{"compound": "HfAg3C", "space_group": "Pm-3m, No. 221", "method": "LDA", "D(E) averaged from about 0.2 eV below to about 0.2 eV above EF [states/eV per atom]": 0.933, "G_Hill [GPa]": 26.18, "E_VRH [GPa]": 74.49, "C11 [GPa]": 191.7, "C12 [GPa]": 144.7, "C44 [GPa]": 28.12}
{"compound": "PbSnO2", "system": "free-standing 2D crystal, uniaxially strained in-plane by +2%, normal to a shortest lattice vector, remaining dimensions unchanged", "method": "HSE06", "ionization potential (IP) [eV]": 5.14}
{"compound": "Li4NbAu3O8", "space_group": "C2/m, No. 12", "method": "SevenNet-l3i5 (machine-learned potential)", "cell volume per atom [Å³ per atom]": 12.2}
{"compound": "hexagonal delafossite CuScO2", "method": "HSE06", "computed Eg [eV]": 3.78, "experiment": "CuScO2 (3-layer polytype, R-3m): optical gap = 3.88 eV (powder, UV-vis absorption spectra)"}
{"compound": "CdZn2SSe2", "space_group": "Cm, No. 8", "system": "-1% uniaxial strain parallel to [100]", "method": "Stillinger-Weber (force field)", "energy relative to the unstrained structure [meV per atom]": 0.720, "longitudinal stress in uniaxial tension (+) or compression (−) [GPa]": -1.001}
{"compound": "Mg2HfSnO6", "space_group": "R3, No. 146", "method": "SevenNet-0 (machine-learned potential)", "incompressibility [GPa]": 156}
{"compound": "SrTiO3", "space_group": "P4mm, No. 99", "method": "PBEsol", "computed Eg [eV]": 1.87, "experiment": "SrTiO3 (perovskite): band gap = 3.2 eV (approximate value)"}
{"compound": "SrSnO2", "space_group": "P4mm, No. 99", "method": "r2SCAN+D3(BJ)", "ΔHf [eV per atom]": -2.19}
{"compound": "Sr2SnTiO6", "space_group": "P4/mmm, No. 123", "method": "SevenNet-l3i5 (machine-learned potential)", "cell volume per atom [Å³ per atom]": 13.1}
{"compound": "VN", "space_group": "P-6m2", "system": "on the lattice of TaN", "method": "PBE", "lowest ω_opt(Γ) (< 0 if imaginary) [cm⁻¹]": 131.6}
{"compound": "MoSTe", "system": "free-standing 2D crystal", "method": "rev-vdW-DF2", "remark": "doubtful", "ionization potential (IP) [eV]": 6.00}
{"compound": "Si5C3", "space_group": "P-43m, No. 215", "system": "biaxially strained by -3% in the (001) plane", "method": "PET-OMat-S (machine-learned potential)", "cell volume per atom [Å³ per atom]": 12.2}
{"compound": "ordered In0.25Al0.75Sb0.5As0.5", "space_group": "Amm2, No. 38", "system": "keeping the GaAl3Sb2As2 lattice", "method": "r2SCAN+D3(BJ)", "G_Hill [GPa]": 34.06, "E_VRH [GPa]": 89.17, "νH": 0.309, "longitudinal wave speed cL in a polycrystal [km s⁻¹]": 5.082, "transverse wave speed cT in a polycrystalline solid [km s⁻¹]": 2.672}
{"compound": "Ru", "space_group": "Fm-3m, No. 225", "method": "PBE", "D(E) averaged from about 0.2 eV below to about 0.2 eV above EF [states/eV per atom]": 1.116, "⟨vF⟩ [10⁵ m/s]": 6.648, "G_Hill [GPa]": 179.5, "E_VRH [GPa]": 450.9, "C11 [GPa]": 464.8, "C12 [GPa]": 229.1, "experiment": "Ru (P63/mmc): shear modulus = 172.6 GPa, Young's modulus = 430 GPa"}
{"compound": "Ba2FeVO6", "space_group": "Pmm2, No. 25", "system": "biaxially strained by -1.5% in the (100) plane", "method": "PBEsol", "net magnetization [μ_B/atom]": 0.37}
{"compound": "LiSbO2", "space_group": "P4mm, No. 99", "method": "rev-vdW-DF2", "ΔHf [eV per atom]": -1.66}
{"compound": "PtCuGe2", "space_group": "Pnnm, No. 58", "method": "PBEsol", "ΔHf [eV per atom]": -0.26}
{"compound": "K2NiCl4", "space_group": "P4/mmm, No. 123", "method": "PBEsol", "cell volume per atom [Å³ per atom]": 27.8}
{"compound": "Ti2Ni", "space_group": "Fd-3m, No. 227", "system": "+1.2% uniaxial strain parallel to [001]", "method": "r2SCAN", "D(E) averaged from about 0.4 eV below to about 0.4 eV above EF [states/eV per atom]": 1.303}
{"compound": "Al6P3As2Sb", "space_group": "C2, No. 5", "method": "GLLB-SC", "mh* (harmonic average over directions) [m₀]": 0.332}
{"compound": "Zn3As2", "space_group": "Pn-3m", "method": "PBE", "D(E) averaged from about 0.2 eV below to about 0.2 eV above EF [states/eV per atom]": 0.184}
{"compound": "Sc2AlN3", "space_group": "P-3m1, No. 164", "system": "+1.2% uniaxial strain parallel to [0001]", "method": "PBE", "mh* (harmonic average over directions) [m₀]": 0.429, "energy relative to the unstrained structure [meV per atom]": 1.973, "longitudinal stress in uniaxial tension (+) or compression (−) [GPa]": 5.229}
{"compound": "BaSnO2S", "space_group": "P4/mmm, No. 123", "method": "CHGNet 0.3.0 (machine-learned potential)", "remark": "without LO-TO splitting", "ω_max(Γ) [cm⁻¹]": 453}
{"compound": "AuAgO", "space_group": "F-43m, No. 216", "method": "rSCAN", "D(E) averaged from about 0.2 eV below to about 0.2 eV above EF [states/eV per atom]": 0.766, "⟨vF⟩ [10⁵ m/s]": 1.411}
{"compound": "AgScV2O6", "space_group": "P4/mmm, No. 123", "method": "rSCAN", "remark": "doubtful: it includes the strain energy of another functional's geometry", "ΔHf [eV per atom]": -2.37}
{"compound": "yavapaiite-type BaGeP2O8", "system": "-3% uniaxial strain parallel to [100]", "method": "HSE06@PBE", "computed smallest valence-to-conduction band gap at the same k-point [eV]": 6.543}
{"compound": "cuprite (Cu2O)", "system": "shear strain of +4.5% between the [001] and [110] directions", "method": "PBEsol", "energy relative to the unstrained structure [meV per atom]": 0.326}
{"compound": "ordered Cd0.6Hg0.2Mg0.1Zn0.1Te", "space_group": "Pm, No. 6", "system": "biaxially strained by +1% in the (001) plane", "method": "PBE", "energy relative to the unstrained structure [meV per atom]": 1.269, "mean in-plane normal stress in the tension-positive convention [GPa]": 0.642}
{"compound": "ordered NaTa0.5Nb0.5O3", "space_group": "R3, No. 146", "method": "PBEsol", "remark": "without LO-TO splitting", "ω_max(Γ) [cm⁻¹]": 780}
{"compound": "Sr2GdAs2P4", "space_group": "P2_1/c, No. 14", "method": "PBE+U", "lattice parameter along the a axis [Å]": 6.152, "b-axis lattice constant [Å]": 11.87, "lattice constant c [Å]": 7.613, "conventional unit-cell parameter β [degrees]": 127.8}
{"compound": "SnSb2Te4", "system": "sheet, -1% biaxial strain in its plane", "method": "HSE06@PBE", "computed smallest valence-to-conduction band gap at the same k-point [eV]": 0.942}
{"compound": "LiO4I", "space_group": "I4_1/a, No. 88", "method": "SevenNet-0 (machine-learned potential)", "remark": "without LO-TO splitting", "ω_max(Γ) [cm⁻¹]": 748}